Task: estimate the rVV10 result for InGeO₃ (P3̄1m, trigonal) (remark: doubtful).
Answer: phonon thermal conductivity along the c-axis at 300 K 13.30 W/(m K)

Task: estimate the HSE12s result for Nb5Cr (Cmmm).
Answer: computed bandgap energy 0.00 eV

Q: What does DFT-PBEsol give for Zn₃AuLa (I4mm, tetragonal) (remark: without LO-TO splitting)?
A: The maximum zone-center phonon frequency (no LO-TO splitting) is 192 cm^-1.

Task: estimate the DFT-r2SCAN result for ScAl2N3 (P3m1).
Answer: lattice parameter along the a axis 3.195 Å, lattice parameter c 7.968 Å, D_calc 3.323 g/cm³, average nearest-neighbor distance ⟨dNN⟩ 1.922 Å, d_min(N–first shell) 1.886 Å and distance from nitrogen to the furthest atom in its first coordination sphere 2.147 Å

Q: What does DFT-r2SCAN give for CdLiCsO₂ (C2/m, monoclinic)?
A: The computed bandgap energy is 2.27 eV.

Q: What does DFT-r2SCAN give for AlPt₄Cd₃ (I4/mmm, tetragonal)?
A: The minimum optical phonon frequency ω_min at the Γ point (imaginary modes negative) is 64.42 cm^-1.

Task: estimate the DFT-r2SCAN result for InAl₂Rh (I4̄m2, tetragonal).
Answer: formation energy from the elements -0.28 eV per atom

Task: estimate the DFT-r2SCAN result for Sr₃Ra₃S₂O₄ (P1̄, triclinic).
Answer: hole effective mass (harmonic mean over directions) 0.998 m₀ and maximum phonon frequency at Γ (simulation cell) 368.9 cm^-1

Task: estimate the rVV10 result for Nb₄S₅Se₃ (Cm, monoclinic).
Answer: volume per atom 21.3 Å3/atom

Task: estimate the DFT-r2SCAN result for Nb3VP4 (P3m1).
Answer: formation energy from the elements -0.85 eV per atom

Q: What does DFT-HSE06 give for γ-Ni₂SiO₄ (biaxial ε∥ = +3%, (111) plane)?
A: The volume per atom is 9.6 Å3/atom.
In experiments on unstrained Ni2SiO4 (Fd-3m), the volume is 9.30 Å³/atom (296 K, diffraction).

Task: estimate the PBEsol+SOC result for FeBaSO (P2₁/m, monoclinic).
Answer: magnetic moment 0.00 μ_B/atom

Q: What does r2SCAN+rVV10 give for SrRu2O6 (P-31m) (-0.8% biaxial strain in the (10-10) plane)?
A: The energy relative to the unstrained structure is 0.634 meV per atom and the ⟨σ∥⟩ (tension positive) is -0.984 GPa.

Task: estimate the DFT-PBEsol result for TlAgTe₂ (C2/m, monoclinic).
Answer: volume per atom 27.1 Å3/atom
As measured, TlAgTe2 (I-4m2) has a volume of 29.23 Å³/atom (diffraction).

Task: estimate the DFT-HSE06 result for PdAuCuSn2 (P3m1).
Answer: volume per atom 19.3 Å3/atom

Q: What does PET-MAD-S 1.6 (machine-learned potential) give for Ti₂Ta₂CN (P3̄m1, trigonal)?
A: The bulk modulus K is 204 GPa.

Q: What does DFT-HSE06 give for Pt₄Ge₄Te₃S (R3, rhombohedral)?
A: The computed bandgap energy is 0.38 eV.

Task: estimate the rVV10 result for HfNbTa₂N₄ (Pmm2, orthorhombic).
Answer: DOS near EF (about ±0.2 eV) 0.446 states/eV per atom

Q: What does HSE06+D3(BJ) give for Au₂P₂Se₃S (Cm, monoclinic) (remark: doubtful: it includes the strain energy of another functional's geometry)?
A: The excess enthalpy over a mechanical mixture of Pm AuPS₂ and Pm AuPSe₂ is 16.36 meV per atom.

Q: What does DFT-r2SCAN give for GaInNa₂Se₄ (I4̄, tetragonal)?
A: The static dielectric constant is 8.2.

Task: estimate the PET-MAD-S 1.6 (machine-learned potential) result for c-Hf₃N₄ (uniaxial [110] strain of -1.5%).
Answer: volume per atom 10.8 Å3/atom
As measured, unstrained Hf3N4 (I-43d) has a volume of 10.75 Å³/atom (diffraction).

Task: estimate the WC result for Al₂Mn (P4/mmm, tetragonal) (with the lattice vectors of MnGa₂).
Answer: DOS near EF (about ±0.2 eV) 0.614 states/eV per atom, average vF 3.492 10⁵ m/s, spin polarization P close to the Fermi level 5.72 % and largest local spin magnetic moment μ_spin 1.400 μB

Q: What does DFT-PBEsol give for AlAuPdMg₂ (C2/c, monoclinic)?
A: The formation energy from the elements is -0.57 eV per atom.

Q: What does SOGGA11 give for NbCoGe (P63mc)?
A: The formation energy from the elements is -0.57 eV per atom.